DFT results

1. ordered In$_{0.5}$Ga$_{0.5}$AlO$_{3}$ (R3), +1.6% biaxial strain in the (0001) plane: PBE total energy per atom referenced to zero strain 6.803 meV atom⁻¹, mean in-plane stress σ$_{∥}$ (positive = tensile) 6.968 GPa
2. Al$_{7}$N$_{2}$P$_{3}$As$_{2}$ (Cm): HSE06@PBE calculated E$_{g}$^dir 1.679 eV
3. rutile ZnF$_{2}$, +1.6% uniaxial strain along [100], other dimensions held: HSE06@PBE calculated energy band gap 6.02 eV [observed: unstrained ZnF2 (P42/mnm): band gap = 7.0 eV]
4. ZrN (Fm$\bar{3}$m), on the lattice of InN: r2SCAN average DOS within approximately ±0.2 eV of the Fermi level 0.342 states/eV per atom, average v$_{F}$ 10.05 10⁵ m/s, isotropic shear modulus μ (Hill approximation) 141.9 GPa, E$_{Hill}$ 349.6 GPa, single-crystal elastic constant C11 451.6 GPa, single-crystal elastic constant C12 99.67 GPa [observed: unstrained ZrN (Fm-3m): C11 = 471 GPa (295 K, neutron scattering), C12 = 88 GPa (295 K, neutron scattering); unstrained ZrN (NaCl type, Fm-3m): shear modulus = 159 GPa; unstrained ZrN (fcc, Fm-3m): Young's modulus = 510 GPa]
5. ordered In$_{0.4}$Ga$_{0.6}$P$_{0.2}$Sb$_{0.8}$ (R3m), -3% biaxial strain in the (10-10) plane: WC total energy per atom referenced to zero strain 16.45 meV atom⁻¹, mean in-plane stress σ$_{∥}$ (positive = tensile) -2.999 GPa
6. TaW$_{6}$ (I4/mmm): r2SCAN (remark: doubtful: it includes the strain energy of another functional's geometry) E$_{form}$ -0.05 eV/atom
7. SnHf$_{2}$N$_{4}$ (Imma): PBE atomic volume 13.6 Å3/atom
8. face-centered cubic Au: PBE bulk modulus K 140 GPa [observed: bulk modulus = 173.2 GPa (fcc, 293 K)]
9. HgCd$_{5}$Se$_{2}$Te$_{4}$ (P3m1): PBE calculated energy band gap 0.00 eV
10. CdCl$_{2}$ (R$\bar{3}$m): rVV10 (remark: without LO-TO splitting) highest phonon wavenumber at q = 0 (without LO–TO splitting) 222 1/cm
11. ordered Mg$_{0.5}$Zn$_{0.5}$Te (Cm): LDA total energy with respect to the Cm configuration with 58% unlike-atom pairs 9.091 meV atom⁻¹
12. Ag2Te (Fm-3m), on the lattice of K2Te: LDA calculated energy band gap 0.00 eV [observed: Ag2Te (P21/c): band gap = 0.03 eV (p-type sample, from transport analysis assuming acoustic phonon scattering (r = 0))]
13. alpha-Ti (P63/mmc): revTPSS average DOS within approximately ±0.2 eV of the Fermi level 1.022 states/eV per atom, average v$_{F}$ 2.853 10⁵ m/s
14. Pb$_{2}$LaNbO$_{6}$ (C2/m), +1% biaxial strain in the (010) plane, other dimensions held: PBE (remark: doubtful) hole effective mass (harmonic mean over directions) 0.916 m_e
15. CoNi$_{3}$GeSi$_{3}$ (Pm): PET-OMat-S (machine-learned potential) atomic volume 12.4 Å3/atom
16. Al2AsN (P4/mmm), -4.5% uniaxial strain along [100]: PET-MAD-S 1.6 (machine-learned potential) total energy per atom referenced to zero strain 23.68 meV atom⁻¹, axial stress under uniaxial loading (tensile positive) -12.46 GPa
17. PtPdGeSi (Pm), +2.4% uniaxial strain along [100], other dimensions held: PET-OMat-S (machine-learned potential) total energy per atom referenced to zero strain 5.625 meV atom⁻¹, axial stress under uniaxial loading (tensile positive) 4.528 GPa
18. Al$_{3}$P$_{2}$As (P3m1): PBEsol E$_{form}$ -0.53 eV/atom
19. alpha-SnO: rVV10 bulk modulus K 39 GPa [observed: bulk modulus = 35 GPa]
20. Fe$_{2}$MnPt$_{3}$Ni$_{2}$ (Pmmm): PBE (remark: not the ground state) net magnetic moment μ 1.44 Bohr magnetons per atom
21. Pb2TiSnO6 (P4/mmm): PW91 calculated E$_{g}$^dir 1.842 eV
22. ordered W$_{0.75}$Mo$_{0.25}$Se$_{2}$ (Imm2), -1.6% biaxial strain in the (010) plane: PBE+D3(BJ) total energy per atom referenced to zero strain 7.715 meV atom⁻¹, mean in-plane stress σ$_{∥}$ (positive = tensile) -3.913 GPa
23. InAlPSb (R3m): PBEsol E$_{form}$ -0.19 eV/atom
24. PbCdSe$_{2}$ (I4/mcm), on the lattice of PbCdTe2: r2SCAN average nearest-neighbor distance 2.954 Å, mean Se-site bond distance (CN = 2) 2.767 Å